LDA run on Se₂V [P3̄m1, #164], 2D form, 4 layers (remark: not the ground state) finished: net magnetic moment = 0.0 μB/atom
rev-vdW-DF2 run on ordered W₀.₅Mo₀.₅Te₂ [P6̄m2, #187], neutral interstitial fluorine atom, 24-atom cell finished: computed gap between filled and empty levels = 0.000 eV
r²SCAN run on ordered Hf₀.₅Zr₀.₅O₂ [Pmmn, #59], (100) surface, 7.1 Å film (remark: doubtful: it includes the strain energy of another functional's geometry) finished: surface energy = 1.3 J/m2
PBE+D3(BJ) run on ordered WS₁.₅Se₀.₅ [P2/m, #10] finished: volume = 18 Å³/atom
PBEsol+D3(BJ) run on orthorhombic perovskite GeMgO₃, (100) surface, 5.1 Å film finished: computed smallest direct gap = 2.202 eV; vs lab value: bulk GeMgO3 (Pbca): optical gap 5.68 eV (polycrystal, 295 K, diffuse reflectance)
PBEsol run on ordered Bi₄Te₁.₅Se₁.₅ [C2/m, #12] (remark: doubtful: it includes the strain energy of another functional's geometry) finished: formation energy = -0.2 eV/atom
LDA run on Br₆MgSn₂ [P3̄1m, #162] finished: hole mass (harmonic mean over directions) = 0.507 m_e
PBE run on monoclinic Ga₂S₃, neutral vacant sulfur site (site 2 of 3), 30-atom cell finished: mean outward shift of the defect site's first shell of neighbours = -0.038 Å, largest shift of a host atom = 0.677 Å
PBEsol run on AlFe [Pm3̄m, #221] (remark: doubtful: it includes the strain energy of another functional's geometry) finished: formation energy = -0.3 eV/atom; vs lab value: formation enthalpy -50 kJ/mol, or -0.26 eV/atom (thermochemical measurement)
BLYP run on CdCl₄Na₂ [Pbam, #55] finished: volume = 26 Å³/atom
PBE run on In5P2As2Sb [Imm2], (100) surface, 4.4 Å film finished: mean distance to the nearest neighbour = 2.590 Å, distance between the film's outermost nuclei = 3.371 Å, shortest distance between two atoms = 2.514 Å
PBE run on AlTi [P3̄m1, #164], vanadium replacing titanium, 1 in 18 finished: lattice constant a = 2.946 Å, lattice constant c = 8.923 Å, mean distance from the doped site to its 12 nearest neighbours = 2.853 Å, change in volume per atom = -0.740 %
HSE06@PBE run on Cd12S10TeSe [P1] finished: computed band gap = 1.6 eV
r²SCAN+rVV10 run on PbSnO2 [Pmma] finished: volume = 19 Å³/atom
PBE run on Bi2Te3-type In₂Te₃, (112̄0) surface, 4.3 Å film finished: mean distance to the nearest neighbour = 2.815 Å, distance between the film's outermost nuclei = 3.373 Å, shortest distance between two atoms = 2.762 Å
r²SCAN run on Mg3ZnTeSe3 [Imma] finished: formation energy = -1.1 eV/atom
EAM (force field) run on Co₂Fe₃ [R3̄m, #166], (0001) surface, 8.2 Å film finished: surface energy = 2.2 J/m2
HSE06 run on InN₃ScY [Imm2, #44], (010) surface, 9.5 Å film finished: electron affinity = 2.0 eV
Stillinger-Weber (force field) run on zinc-blende HgTe finished: volume = 34 Å³/atom; vs lab value: volume 33.70 Å³/atom (diffraction)
PBE run on Ga2CO [R3m], (11-20) surface, 8.2 Å film (remark: doubtful: the gap is so narrow that the bands may be crossed or inverted) finished: computed band gap = 0.1 eV
PBEsol run on Ba2Bi2O2Se3 [C2/m] finished: computed band gap = 1.3 eV
PBE run on AlGaLa₂O₆ [R3̄, #148] finished: mean electron effective mass = 2.01 m_e
SCAN run on CuPt-ordered InP₀.₅As₀.₅, (112̄0) surface, 4.2 Å film (remark: doubtful: it includes the strain energy of another functional's geometry) finished: surface energy = 0.5 J/m2
PBEsol run on Ni₃O₆Te [R3, #146], neutral vacant nickel site (site 2 of 3), 40-atom cell, from the pure elements finished: formation energy = 1.4 eV
HSE06 run on IK, thin film exposing the (001) face, about 10 Å thick, with Na for the outermost K finished: ionization energy = 6.8 eV
HSEsol run on AlAs₂GaIn₄P₄ [Cm, #8] finished: computed band gap = 1.1 eV
PBE+D3 run on hexagonal La₂O₃ [P3̄m1, #164], (0001) surface, 12.1 Å film (remark: doubtful: it includes the strain energy of another functional's geometry) finished: surface energy = 0.9 J/m2
SevenNet-0 (machine-learned potential) run on AgAu₃Pd₂ [C2/m, #12] (remark: without LO-TO splitting) finished: highest zone-center phonon frequency = 152 cm-1
r²SCAN run on LiNaNbO₆Ta [R3, #146] finished: mean electron effective mass = 1.43 m_e
HSE06@PBE run on MgTe₃Zn₂ [Imm2, #44], (100) surface, 10.9 Å film finished: electron affinity = 3.1 eV
HSE06 run on AsIn₃P₂ [I4̄m2, #119], (100) surface, 8.5 Å film finished: electron affinity = 3.8 eV
PBEsol run on In2TeSe, sheet (remark: doubtful) finished: ionization energy = 5.3 eV